Simulation summary

formula	space group	system	theory	remark	result	lab value
IrCo5Ag2	Amm2	+1% uniaxial strain along [001]	PBEsol+DMFT	-	computed bandgap 0.00 eV	-
TiV2CrC4	R3m	-	SevenNet-l3i5 (machine-learned potential)	-	K_0 339 GPa	-
Sc4P2SbAsO16	Immm, #71	[010] axis strained uniaxially by -1.2%	DFT-HSE06	-	computed min. direct gap 2.705 eV; median optical excitation energy 10.80 eV	-
KCdCrBr6	P312, #149	(0001)-plane biaxial strain: -1%	HLE17	-	highest spin moment of any atom 3.351 μB	-
Co2PdPtMn8	C2/m, #12	at the lattice parameters of Co2PdPtNi8	DFT-HSE06	-	magnetic moment 2.94 μ_B/atom	-
Ba2ULi2S5	C2/m, #12	-	DFT-PBEsol	-	lowest optical phonon frequency at Γ (imaginary shown as negative) 56.03 1/cm	-
L21 TaCo2Al	-	ε_biax = +2% in the (110) plane, all other strains zero	PBEsol+DMFT	-	maximum long-time d-shell magnetic moment in the paramagnetic phase 0.517 μB; largest instantaneous d-electron local moment 1.469 μB; quasiparticle mass enhancement 1/Z 1.940	-
YLuAu6	Pmm2	-0.75% uniaxial strain along [001]	DFT-HSE06	-	mean atomic volume 19.5 Å³/atom	-
Ga3Se2S	P3m1, #156	-	r²SCAN+D3(BJ)	-	average electron effective mass 0.21 m0	-
KHCl2	R-3m, #166	-	r²SCAN+rVV10	-	computed bandgap 6.04 eV	-
Ge6SiO8	F-43m, #216	-	DFT-PBEsol	-	computed bandgap 2.31 eV	-
BaLaFe2O5	P4/mmm, #123	-	DFT-r2SCAN	-	density of states within about 0.2 eV of the Fermi energy 0.229 states/eV per atom; degree of spin polarisation around E_F -69.43 %; highest spin moment of any atom 3.884 μB	-
manganese monogermanide (MnGe)	P2_13, #198	-	DFT-HSE06	-	density of states within about 0.2 eV of the Fermi energy 0.429 states/eV per atom; degree of spin polarisation around E_F -5.92 %; highest spin moment of any atom 3.128 μB	ordered moment = 1.83 μB (B20 cubic, for Mn, 10 K, neutron powder diffraction)
Pt2Cu3Ga2	R3m, #160	-	PET-OMAD-S (machine-learned potential)	-	Hill shear modulus 46.94 GPa; modulus of elasticity (Hill average) 127.8 GPa; elastic constant C11 212.3 GPa; elastic constant C12 128.8 GPa; elastic constant C13 107.6 GPa; elastic constant C33 270.6 GPa	-
LiSeAsS	Cm, #8	(100)-plane biaxial strain: -0.5%	SCAN	-	energy relative to the unstrained structure 0.378 meV per atom; average in-plane stress (σ_xx + σ_yy)/2 (tensile > 0) -0.473 GPa	-
C4MnNS5	C2/c	at 1 GPa	DFT-HSE06	-	computed bandgap 1.74 eV	-
Ru2PtNiAl4	P4mm, #99	at the lattice parameters of Ru2CoNiAl4	DFT (LDA)	-	density of states within about 0.2 eV of the Fermi energy 0.375 states/eV per atom	-
FeTi2BiO6	I4mm, #107	-	DFT-r2SCAN	-	density of states within about 0.2 eV of the Fermi energy 0.267 states/eV per atom; degree of spin polarisation around E_F 82.46 %; highest spin moment of any atom 3.603 μB	-
Hg3ZnS2Se2	Cmm2, #35	-	r²SCAN+rVV10	doubtful: it includes the strain energy of another functional's geometry	E_f -0.38 eV per atom	-
MgCd5SeTe5	P3m1, #156	-	PET-OMat-S (machine-learned potential)	-	lowest optical phonon frequency at Γ (imaginary shown as negative) 18.87 1/cm	-
Sr4CdS5	I4/mmm	-	DFT-r2SCAN	-	K_0 55 GPa	-
HfFe2	Fd-3m	spins up-up-down-down	DFT-PBEsol	-	magnetic moment 0.00 μ_B/atom	HfFe2 (Fd-3m): saturation moment per atom = 1.12 μB (4.2 K, saturation magnetization)
rhombohedral lanthanum aluminium oxide	-	+1.5% shear, axes [0001] and [11-20]	DFT-r2SCAN	-	photon energy at which the absorption coefficient reaches 10 μm⁻¹ 5.346 eV; reflectance (589 nm) 12.80 %; optical constant n at 589 nm 2.114; extinction coefficient κ (λ = 589 nm) 0.000; optical constant n at 193 nm 2.374; extinction coefficient κ (λ = 193 nm) 0.955	unstrained LaAlO3 (R-3c): refractive index = 2 (at 1240 nm, spectroscopic ellipsometry)
NbSeTe	-	freestanding sheet, at the lattice parameters of MoSeTe	DFT (LDA)	-	computed bandgap 0.00 eV	-